{"formula": "CaCl2-type CaBr2", "sg": "Pnnm", "case": "+0.5% uniaxial strain along [010]", "xc": "PBE", "hole conductivity effective mass (directional harmonic mean) [mₑ]": 0.912, "ΔE vs. the undeformed cell [meV atom⁻¹]": 0.038, "stress along the uniaxial loading direction (positive for tension) [GPa]": 0.069}
{"formula": "AlO₄Ta", "sg": "#115", "case": "at 3 gigapascals", "xc": "PBEsol", "computed minimum direct band gap [eV]": 3.036}
{"formula": "B1 OZn", "case": "+2% [110] uniaxial strain", "xc": "PBEsol", "V/N [Å³/atom]": 9.8, "experimental value": "unstrained OZn (P63mc): volume 11.90 Å³/atom (293 K, diffraction)"}
{"formula": "Si3C2Sn", "sg": "I-4m2", "xc": "PET-OMat-S (machine-learned potential)", "V/N [Å³/atom]": 15.4}
{"formula": "CaIPSr", "sg": "#25", "case": "at 1.5 gigapascals", "xc": "PBEsol", "distance from iodine to the furthest atom in its first coordination sphere [Å]": 3.261, "ΔV/V [%]": -5.566}
{"formula": "Cs2Ag2SiGeO6", "sg": "C2", "xc": "MACE-MPA-0+D3(BJ) (machine-learned potential)", "incompressibility [GPa]": 41}
{"formula": "MgSeSnTe", "sg": "#187", "xc": "r2SCAN+rVV10", "computed energy gap [eV]": 0.00}
{"formula": "rutile GeO₂", "sg": "#136", "case": "+2.25% isotropic strain within the (001) plane", "xc": "LDA", "computed energy gap [eV]": 0.98, "experimental value": "unstrained GeO2 (rutile, P42/mnm): band gap 4.68 eV"}
{"formula": "Se", "sg": "#152", "case": "+2% isotropic strain within the (0001) plane", "xc": "r2SCAN+D3(BJ)", "ΔE vs. the undeformed cell [meV atom⁻¹]": 0.671, "direction-averaged in-plane stress σ_ip (positive for tension) [GPa]": 0.371}
{"formula": "SeSnTe₃W", "sg": "#156", "xc": "r2SCAN+rVV10", "D(E) averaged from about 0.2 eV below to about 0.2 eV above E_F [states/eV per atom]": 0.364}
{"formula": "AlW3", "sg": "R-3m", "xc": "PBE", "D(E) averaged from about 0.4 eV below to about 0.4 eV above E_F [states/eV per atom]": 0.546}
{"formula": "Al₂Ga₃InP₆", "sg": "#8", "xc": "PBE", "min. Al–1NN distance [Å]": 2.346, "distance from aluminum to the furthest atom in its first coordination sphere [Å]": 2.413}
{"formula": "C₂SiTa", "sg": "#186", "xc": "SevenNet-l3i5 (machine-learned potential)", "stiffness matrix element C44 [GPa]": 50.26}
{"formula": "HfZrMo2Si2", "sg": "Pmc21", "xc": "PBEsol", "D(E) averaged from about 0.4 eV below to about 0.4 eV above E_F [states/eV per atom]": 0.463}
{"formula": "AlAs₄BGa₂", "sg": "#156", "case": "-1.5% [1-100] uniaxial strain", "xc": "PBEsol", "average transverse strain [%]": 0.351}
{"formula": "ordered PbS₀.₅Se₀.₅", "sg": "#166", "case": "-1.5% [1-100] uniaxial strain", "xc": "PBE", "ΔE vs. the undeformed cell [meV atom⁻¹]": 1.173, "stress along the uniaxial loading direction (positive for tension) [GPa]": -0.859}
{"formula": "calcite CCaO₃", "case": "at 4 gigapascals", "xc": "PBEsol", "remark": "without LO-TO splitting", "maximum zone-center phonon frequency (no LO-TO splitting) [cm⁻¹]": 1455, "experimental value": "CCaO3 (calcite, R-3c): highest zone-centre phonon 1440 cm⁻¹ (powder, film, micro-Raman)"}
{"formula": "Hf₂N₃V", "sg": "#139", "xc": "PBEsol", "E_f [eV per atom]": -1.67}
{"formula": "GeSi2N4", "sg": "Pm", "case": "-1% biaxial strain in the (100) plane", "xc": "GFN1-xTB (tight binding)", "V/N [Å³/atom]": 11.7}
{"formula": "Ti3C2Si", "sg": "P63/mmc", "xc": "LDA", "V/N [Å³/atom]": 11.5, "experimental value": "volume 12.06 Å³/atom (diffraction)"}
{"formula": "Co₂Ga₉Gd", "sg": "#191", "xc": "PBE+U", "highest spin moment of any atom [μ_B]": 7.040}
{"formula": "O₆Pb₂TiZr", "sg": "#38", "case": "+2% [100] uniaxial strain", "xc": "PBE", "computed energy gap [eV]": 2.19}
{"formula": "Fe₄PdPt₃", "sg": "#65", "xc": "PBE", "magnetization M [μ_B/atom]": 1.64}
{"formula": "alpha-CTa₂", "xc": "MS2", "V/N [Å³/atom]": 13.6, "experimental value": "volume 13.77 Å³/atom (293 K, diffraction)"}
{"formula": "monoclinic AlGaO₃", "case": "+3.6% isotropic strain within the (010) plane", "xc": "r2SCAN+D3(BJ)-ATM", "remark": "without LO-TO splitting", "maximum zone-center phonon frequency (no LO-TO splitting) [cm⁻¹]": 765}
{"formula": "cubic BaTiO3", "sg": "Pm-3m", "case": "+0.5% uniaxial strain along [110]", "xc": "r2SCAN", "conduction-band effective mass [mₑ]": 0.64, "experimental value": "BaTiO3 (P4mm): electron mass 6.5 m_e (n-type)"}
{"formula": "GeSi5N8", "sg": "Pm", "case": "-1% uniaxial strain along [010]", "xc": "PBE", "ΔE vs. the undeformed cell [meV atom⁻¹]": 1.655, "stress along the uniaxial loading direction (positive for tension) [GPa]": -4.728}
{"formula": "In₄O₉V₂", "sg": "#55", "xc": "PBE+U", "E_f [eV per atom]": -1.87}
{"formula": "Cu2ScAlO4", "sg": "P-6m2", "case": "+3% biaxial strain in the (11-20) plane", "xc": "rigid-ion Morse (force field)", "V/N [Å³/atom]": 11.8}
{"formula": "LaYCo2O6", "sg": "P-3m1", "xc": "PBEsol", "remark": "not the ground state", "E_f [eV per atom]": -2.12}
{"formula": "CIn", "sg": "#186", "xc": "LAK", "D(E) averaged from about 0.2 eV below to about 0.2 eV above E_F [states/eV per atom]": 0.719, "average Fermi velocity [10⁵ m/s]": 4.566}
{"formula": "MgSSeZn", "sg": "#156", "xc": "PBE+D3(BJ)", "computed minimum direct band gap [eV]": 2.170}